Simulation summary

When Ni6Al2BiSb [Pmm2] (on the lattice of Ni6In2BiSb) is calculated with r²SCAN, the calculated E_g is 0.00 eV.
When wurtzite AlSb [P63mc, No. 186] is calculated with GGA-PBE, the V/N is 30.2 Å³/atom. Measurements on AlSb (F-43m) find a volume of 28.86 Å³/atom (diffraction).
When a two-dimensional (2D) nanosheet of HfSnS4 is calculated with GGA-PBEsol, the avg. NN distance r_NN is 2.540 angstrom, the out-of-plane distance between the outermost atoms is 2.925 angstrom, the lattice parameter a is 3.612 angstrom, the b-axis length is 6.342 angstrom and the ⟨d⟩ from the Hf site to its 6 NNs is 2.549 angstrom.
We ran RPBE on Co3O2F4 [Pmn21, No. 31] (remark: not the ground state; doubtful: the gap is so narrow that the bands may be crossed or inverted) and found that its calculated E_g is 0.10 eV.
When AuBNBr [P3m1, No. 156] is calculated with rev-vdW-DF2 (remark: doubtful), the electronic density of states near the Fermi level (within about 0.2 eV) is 0.199 states/eV per atom.
When Ta5NbSb2 [P-4m2, No. 115] ((001) plane strained biaxially by -2%) is calculated with LAK, the calculated E_g is 0.00 eV.
When ScB5N6 [R32, No. 155] (external pressure of 1.5 GPa) is calculated with PBE+D3(BJ), the V/N is 9.1 Å³/atom.
We ran GGA-PBE on Nb5N6 [P63/mcm] (-2.4% biaxial strain in the (10-10) plane) (remark: doubtful) and found that its E_strained − E_unstrained is 22.94 meV/atom.
We ran DFT-LDA on anatase (TiO2) (input structure in space group C2/c) and found that its calculated E_g (direct) is 2.375 eV. In experiments on it, the smallest direct gap is 3.5 eV (anatase).
We ran PBE+U on MnFeSiO4 [P212121, No. 19] and found that its ΔE_f is -2.44 eV atom⁻¹.
When MgZnO2 [Pmn21, No. 31] is calculated with DFT-LDA, the ΔE_f is -2.35 eV atom⁻¹.
When B3 AlAs (external pressure of 6 GPa) is calculated with GLLB-SC, the calculated E_g is 2.39 eV. When AlAs (F-43m) at ambient pressure is measured, the band gap is 2.2 eV (298 K).
We ran GGA-PBEsol on CoAl3 [P4/mmm, No. 123] ((001) plane strained biaxially by +2.4%) and found that its lowest q = 0 optical phonon frequency ν_opt (minus sign if imaginary) is 109.4 cm-1.
When Sn2Si5Ge [P3m1, No. 156] (+1% uniaxial deformation along [11-20]) is calculated with r²SCAN, the lattice parameter a is 4.058 angstrom, the unit-cell parameter c is 13.37 angstrom, the calculated density is 3.899 g/cm3, the avg. NN distance r_NN is 2.451 angstrom, the shortest Si–neighbor distance in the first coordination shell is 2.383 angstrom and the maximum distance from Si to its first-shell neighbors is 2.601 angstrom.
When a sheet of GeSc2Te4 is calculated with GGA-PBEsol, the avg. NN distance r_NN is 2.867 angstrom, the out-of-plane distance between the outermost atoms is 10.29 angstrom, the lattice parameter a is 4.109 angstrom and the ⟨d⟩ from the Sc site to its 6 NNs is 2.927 angstrom.
When SrSeS [Cc, No. 9] is calculated with DFT-LDA, the V/N is 25.4 Å³/atom.
We ran BLYP on La3YO6 [Pm] (-1% biaxial strain in the (001) plane) and found that its E_strained − E_unstrained is 0.814 meV/atom and its average in-plane stress (tensile positive) is -0.740 GPa.
When Ga4TeSeS2 [P3m1, No. 156] is calculated with SevenNet-0+D3(BJ) (machine-learned potential), the B_0 is 24 GPa.
We ran GGA-PBEsol on Ti2CSi [R-3m, No. 166] ((0001) plane strained biaxially by -1.6%) and found that its ε_⊥ (normal to the (0001) plane) is 1.107 %.
When α-LiAlO2 is calculated with PET-OMat-S (machine-learned potential) (remark: without LO-TO splitting), the highest phonon wavenumber at q = 0 (without LO–TO splitting) is 698 cm-1.
We ran PBE+D3(BJ) on TaMoAs2Cl2 [P-6m2, No. 187] and found that its ΔE_f is -0.43 eV atom⁻¹.
We ran GGA-PBEsol on CsCl-type VMn and found that its elastic constant C44 is 95.82 GPa, its Poisson's ratio (Hill) is 0.290, its v_L (polycrystal) is 7.546 km s⁻¹, its transverse sound velocity v_t of the polycrystalline aggregate is 4.104 km s⁻¹ and its elastic Debye temperature θ_D is 605.3 K.
We ran PBE+D3(BJ) on CsRbPb2I6 [P4/mmm, No. 123] and found that its directionally averaged hole effective mass (harmonic mean) is 0.118 m_0.
We ran revTPSS on ScAlN2 [C2/m, No. 12] and found that its calculated E_g (direct) is 2.397 eV.